First-principles data

DFT (LDA) gives Na2CO3 [C2/m] (+1.2% biaxial strain in the (100) plane) a calculated energy band gap of 3.5 eV.
PBE+D2 gives rock salt chromium(III) nitride [No. 225] (remark: not the ground state; doubtful; without LO-TO splitting) a highest optical phonon frequency at Γ of 242 cm⁻¹. Experimentally, CrN (Fm-3m) has a highest zone-centre phonon of 403 cm⁻¹ (film, 300 K, far-infrared ellipsometry).
PBE+D3(BJ) gives Hf1 Mo2 Re1 S8 [No. 156] (-3% uniaxial strain parallel to [0001]) a density of states within about 0.4 eV of the Fermi energy of 0.271 states/eV per atom, an electron spin polarization in an energy window around E_F of 12.43 %, a maximum site-projected spin moment of 0.364 μ_B, a total energy per atom referenced to zero strain of 4.548 meV atom⁻¹ and a uniaxial stress (+ tensile, − compressive) of -2.555 GPa.
DFT (PBE) predicts that TiYO3 [P3m1] (at 5 GPa) has a V/N of 12 A^3/atom. Experimentally, TiYO3 (Pnma) at ambient pressure has a volume of 11.55 Å³/atom (293 K, diffraction).
SCAN gives Al1 O7 V1 Y2 [No. 8] (remark: doubtful) an electron effective mass m* of 3.76 m_e.
SevenNet-0+D3(BJ) (machine-learned potential) predicts that Pb2ZrTiO6 [P4/mcc] has a V/N of 13 A^3/atom.
DFT (r2SCAN) predicts that C15 HfZn2 has a V/N of 16 A^3/atom. In the lab, it shows a volume of 16.34 Å³/atom (diffraction).
rSCAN predicts that B1 In1 N2 [No. 187] (lattice fixed to that of GaBN2) has a density of states within about 0.2 eV of the Fermi energy of 0.300 states/eV per atom and a mean carrier speed at the Fermi energy of 3.000 10⁵ m/s.
PET-OMat-S (machine-learned potential) gives Au3 In2 Sn1 [No. 12] a bulk elastic modulus of 46 GPa.
DFT (PBEsol) predicts that monoclinic Gd2O3 [C2/m] (-1.2% biaxial strain in the (001) plane) has a V/N of 14 A^3/atom. When unstrained Gd2O3 (Ia-3) is measured, the volume is 15.70 Å³/atom (diffraction).
PET-MAD-S 1.6 (machine-learned potential) predicts that Cs3Bi2Br9 [P-3m1] (+4.5% uniaxial strain along [1-100]) has a total energy per atom referenced to zero strain of 3.145 meV atom⁻¹ and a uniaxial stress (+ tensile, − compressive) of 0.564 GPa.
DFT (r2SCAN) predicts that C14 Laves phase ThMn2 [No. 194] (under +1.5% shear between [0001] and [1-100]) has an average nearest-neighbor distance of 2.882 angstrom, a smallest first-neighbour distance of manganese of 2.685 angstrom and a maximum first-shell bond length around manganese of 3.309 angstrom.
SevenNet-0 (machine-learned potential) predicts that Ge2 Hf1 O5 Zn1 [No. 156] (remark: doubtful: it includes the strain energy of another functional's geometry) has a ΔE_f of -1.8 eV atom⁻¹.
DFT (PBEsol) gives Ga1 In1 Mg1 O4 [No. 160] (under biaxial strain of +3% in the (0001) plane, other dimensions fixed) a static dielectric constant κ of 11.
PET-OMat-S (machine-learned potential) gives TaNb3As2P2 [Cm] (-1% biaxial strain in the (001) plane) a V/N of 17 A^3/atom.
PBE+U predicts that Nb1 O4 V1 [No. 119] has a total magnetic moment per atom of 0.3 μB/atom.
DFT (PBEsol) predicts that Fe3 O6 S1 [No. 146] has a density of states within about 0.2 eV of the Fermi energy of 0.727 states/eV per atom, an electron spin polarization in an energy window around E_F of -74.62 % and a maximum site-projected spin moment of 3.547 μ_B.
SevenNet-0 (machine-learned potential) gives Ga1 In3 Se2 Te2 [No. 5] (-0.8% uniaxial strain parallel to [001]) a V/N of 31 A^3/atom.
DFT (PBE) predicts that a sheet of PbSeO3 (lead(II) selenite) (under an in-plane biaxial strain of +1.5%) has an EA of 1.9 eV.
DFT (PBEsol) gives CaCN2 (calcium carbodiimide) [No. 166] (biaxially strained by +1% in the (0001) plane) a direction-averaged hole mass m_h (harmonic mean) of 0.830 m_e, a total energy per atom referenced to zero strain of 0.958 meV atom⁻¹ and a mean in-plane stress (negative in compression) of 1.097 GPa.
SevenNet-0 (machine-learned potential) gives Hf1 Nb1 O8 Ti2 [No. 89] (under biaxial strain of -2.4% in the (100) plane, other dimensions fixed) (remark: doubtful: the cells may differ in a second way, such as a distortion that only some of them made, so their differences needn't come from the stated change) a total energy per atom referenced to zero strain of 18.66 meV atom⁻¹ and a mean in-plane stress (negative in compression) of -13.31 GPa.
DFT (PBEsol) predicts that anatase titanium(IV) oxide [No. 141] has a V/N of 11 A^3/atom. As measured, it has a volume of 12.01 Å³/atom (diffraction).
DFT (PBE) predicts that Ni7 Pd1 [No. 225] has a total magnetic moment per atom of 0.6 μB/atom.
DFT (PBE) gives La4Ni3O8 (La-438) [No. 139] (under biaxial strain of +2% in the (100) plane, other dimensions fixed) (remark: doubtful) a density of states within about 0.4 eV of the Fermi energy of 0.252 states/eV per atom, an electron spin polarization in an energy window around E_F of -40.91 % and a maximum site-projected spin moment of 0.648 μ_B.
DFT (PBEsol) gives rock salt stannous selenide [No. 225] (remark: without LO-TO splitting) a highest optical phonon frequency at Γ of 39 cm⁻¹.
DFT (PBEsol) predicts that Fe3 Ge4 Mo1 [No. 146] has a crystal density of 8.748 g/cm3, an average nearest-neighbor distance of 2.380 angstrom, a cell length a of 6.660 angstrom, a unit-cell edge length c of 8.213 angstrom and an average Fe-site bond length (13 nearest neighbors) of 2.696 angstrom.
revPBE predicts that Mg1 S3 Zn2 [No. 156] (remark: doubtful: it includes the strain energy of another functional's geometry) has a ΔE_f of -1.0 eV atom⁻¹.
r2SCAN+rVV10 gives S4 Se3 Te1 W4 [No. 6] a calculated direct gap E_g,dir of 1.359 eV.
DFT (PBE) gives a sheet of Sc2Te3 (+1% uniaxial strain along a shortest lattice vector) (remark: without LO-TO splitting) a highest optical phonon frequency at Γ of 241 cm⁻¹.
DFT (r2SCAN) predicts that hcp cobalt metal has a total magnetic moment per atom of 1.8 μB/atom. When Co (P63/mmc) is measured, the saturation moment per atom is 1.72 μB (single crystal, Magnetization curves down to 2.4 K).
DFT (r2SCAN) gives Ag3 Al8 Cu1 [No. 21] (biaxially strained by +0.8% in the (001) plane) a maximum first-shell bond length around silver of 2.809 angstrom and a relative change in the (001) interplanar spacing of -0.807 %.
DFT (PBEsol) predicts that Ga1 In1 Se2 [No. 23] has a crystal density of 5.854 g/cm3, an average nearest-neighbor distance of 2.664 angstrom, a cell length a of 6.471 angstrom, a unit cell dimension b of 7.721 angstrom, a unit-cell edge length c of 7.777 angstrom and an average Se-site bond length (2 nearest neighbors) of 2.530 angstrom.